Q: What does BEEF-vdW give for CaMgAu2Ga [I-4m2]?
A: The volume is 22.4 A^3/atom.

Q: What does HSE03 give for As4Se3O4 [Amm2]?
A: The theoretical Eg is 0.00 eV.

Task: estimate the PBEsol result for LiCu₂BiS₄ [I4̄2m].
Answer: volume 20.4 A^3/atom

Task: estimate the LDA result for TaTiSi₄ [C2/m].
Answer: DOS near EF (about ±0.2 eV) 0.501 states/eV per atom

Task: estimate the r²SCAN result for Pt₆SiGe₃ [C2/m] (+1.6% uniaxial strain along [100]).
Answer: lowest zone-centre optic mode frequency (negative when imaginary) 46.79 cm^-1

Task: estimate the r²SCAN result for Na₂Li₂SnO₄ [C2/m] (+3% uniaxial strain along [100], other dimensions held).
Answer: εs 7.4

Q: What does r²SCAN give for MgHg₂SSe₂ [Immm] (on the lattice of MgCd2SSe2)?
A: The avg. NN distance rNN is 2.711 Å and the average distance from the Hg site to its 6 nearest neighbors is 2.801 Å.

Task: estimate the rVV10 result for SnGeS₃ [R3̄] (remark: without LO-TO splitting).
Answer: ω_max(Γ) 283 cm^-1
As measured, SnGeS3 (P21/c) has a highest zone-centre phonon of 432 cm⁻¹ (single crystal, 4.2 K, unpolarised Raman scattering).

Q: What does r²SCAN give for Li4CuNBrCl [Imm2] (+1% biaxial strain in the (010) plane) (remark: without LO-TO splitting)?
A: The ω_max(Γ) is 723 cm^-1.

Q: What does LDA give for B2 PdCu [Pm-3m] (at 8 GPa)?
A: The DOS near EF (about ±0.2 eV) is 0.948 states/eV per atom and the mean Fermi velocity ⟨vF⟩ is 3.234 10⁵ m/s.

Q: What does rVV10 give for NbSnS₂Se₂ [P3̄m1] (+2.4% biaxial strain in the (0001) plane, other dimensions held)?
A: The lowest zone-centre optic mode frequency (negative when imaginary) is 27.27 cm^-1.

Q: What does HSE06 give for MgVO₃ [Cmcm]?
A: The lowest zone-centre optic mode frequency (negative when imaginary) is 100.7 cm^-1.

Task: estimate the r²SCAN result for BaCaAs₂ [P6̄m2] (+1% uniaxial strain along [1-100]) (remark: without LO-TO splitting).
Answer: ω_max(Γ) 228 cm^-1

Task: estimate the PET-MAD-S 1.6 (machine-learned potential) result for Ca₄SeS₂Te [Pmmm].
Answer: incompressibility 51 GPa

Task: estimate the PET-OMAD-S (machine-learned potential) result for Au₂AgIn₂Sn [P4̄m2].
Answer: volume 22.6 A^3/atom

Task: estimate the PBEsol result for Ca₂Rh₃Ni [R3̄m].
Answer: DOS near EF (about ±0.2 eV) 0.900 states/eV per atom

Task: estimate the B3PW91 result for Cs₃RbAu₄ [Pm3̄m].
Answer: theoretical direct band gap 2.886 eV

Q: What does HSE06 give for ZrTiV₂Si₂ [P4mm]?
A: The theoretical Eg is 0.00 eV.

Task: estimate the vdW-DF2 result for MgZn₃Se₂Te₂ [P3m1] (-3.6% biaxial strain in the (0001) plane) (remark: without LO-TO splitting).
Answer: ω_max(Γ) 290 cm^-1

Q: What does HSE06 give for LuGa2N3 [Imm2] (on the lattice of LuAl2N3)?
A: The theoretical direct band gap is 3.246 eV.

Q: What does r²SCAN give for Zn₂Si [P3̄m1] (on the lattice of Zn2Ga)?
A: The avg. NN distance rNN is 2.691 Å and the average distance from the Si site to its 12 nearest neighbors is 2.800 Å.

Q: What does LDA give for CaMnSi₂O₆ [R3̄]?
A: The net magnetic moment μ is 0.50 μB/atom.

Q: What does r²SCAN give for MgZn3Se3Te [Amm2] (-1.5% biaxial strain in the (001) plane)?
A: The maximum first-shell Mg–neighbour separation r_max is 2.588 Å and the out-of-plane strain ε⊥ for the (001) orientation is 1.770 %.

Q: What does r²SCAN give for PbGe₂Si₅ [Cm]?
A: The calculated density is 4.490 g/cm3, the avg. NN distance rNN is 2.397 Å, the lattice parameter a is 13.31 Å, the cell length b is 4.001 Å, the lattice parameter c is 6.948 Å and the β (conventional cell) is 99.75 deg.

Q: What does HSE06+D3(BJ) give for ZrSn₂S₂Se₄ [P3m1]?
A: The volume is 23.4 A^3/atom.

Task: estimate the revTPSS result for SbTe₅ [P2/m].
Answer: DOS near EF (about ±0.2 eV) 0.464 states/eV per atom

Q: What does HISS give for SrCoRuGe2 [I-4m2]?
A: The volume is 18.2 A^3/atom.

Task: estimate the evGW0@PBEsol result for MgCd₄Se₅ [I4̄].
Answer: theoretical Eg 1.76 eV

Q: What does LDA+SOC give for In2Se2BrI [Cm] (remark: doubtful: it includes the strain energy of another functional's geometry)?
A: The E_form is -0.66 eV per atom.

Q: What does WC give for Sr₂RuAlO₆ [Fm3̄m] (remark: not the ground state)?
A: The net magnetic moment μ is 0.26 μB/atom.

Q: What does r2SCAN+SOC give for YLaPdCu [F4̄3m] (on the lattice of YScPdCu)?
A: The DOS near EF (about ±0.2 eV) is 0.676 states/eV per atom.

Task: estimate the optPBE-vdW result for W₂Ge₃ [I4/mmm].
Answer: volume 15.7 A^3/atom